First-principles data

Q: What does PET-OMAD-S (machine-learned potential) give for ScInN2 in P4/mmm (remark: without LO-TO splitting)?
A: The highest optical phonon frequency at Γ is 521 cm⁻¹.

Task: estimate the LDA result for CuAl₂ in P3̄m1 (biaxially strained by +1% in the (0001) plane).
Answer: density of electronic states g(E) within roughly 0.2 eV on either side of the Fermi level 0.225 states/eV per atom, mean Fermi velocity ⟨vF⟩ 10.34 10⁵ m/s and average in-plane stress (tensile positive) 1.782 GPa

Q: What does r2SCAN+rVV10 give for TaMoSTe₃ in P3m1 (remark: doubtful: it includes the strain energy of another functional's geometry)?
A: The formation enthalpy is -0.53 eV/atom.

Task: estimate the MEAM (force field) result for beta-AlNi (P = 4.5 GPa).
Answer: cell volume per atom 11.6 Å³/atom
Measurements on AlNi (Pm-3m) at ambient pressure find a volume of 11.96 Å³/atom (diffraction).

Task: estimate the GGA-PBE result for VTa2C3 in P-3m1.
Answer: cell volume per atom 10.6 Å³/atom

Q: What does TPSS give for MoHfSe₄ in P4̄m2 (remark: doubtful)?
A: The density of electronic states g(E) within roughly 0.2 eV on either side of the Fermi level is 0.216 states/eV per atom and the spin polarisation of the electronic states near the Fermi level is 57.32 %.

Task: estimate the rigid-ion Morse (force field) result for SnSi₂O₆ in C2.
Answer: cell volume per atom 14.8 Å³/atom

Task: estimate the GGA-PBEsol result for wurtzite GaN in P6₃mc (biaxially strained by +3% in the (0001) plane).
Answer: cell volume per atom 11.9 Å³/atom
When unstrained GaN (P63mc) is measured, the volume is 11.52 Å³/atom (diffraction).

Task: estimate the PET-OMat-S (machine-learned potential) result for AlGa₂As₃ in Imm2 (uniaxially strained by +1.6% along [010]).
Answer: softest optical mode frequency at q = 0 (negative if unstable) 76.56 cm⁻¹

Q: What does r2SCAN+D3(BJ) give for MoTiW₂Se₈ in Pmm2?
A: The calculated band-gap energy is 0.00 eV.

Task: estimate the GGA-PBEsol result for MgS in P6₃mc.
Answer: calculated density 2.077 g/cc, average nearest-neighbor distance ⟨dNN⟩ 2.445 angstrom, a 4.000 angstrom, c-axis lattice parameter 26.01 angstrom and average Mg-site bond length (4 nearest neighbors) 2.446 angstrom
Experimentally, MgS (cubic, Fm-3m) has a density of 2.68 g/cm³ (298 K).

Task: estimate the GGA-PBE result for Ga₅InN₆ in Cm (biaxially strained by +2% in the (001) plane).
Answer: harmonic mean of the directional hole effective masses 0.294 mₑ, strain energy per atom 8.775 meV atom⁻¹ and average in-plane stress (tensile positive) 5.606 GPa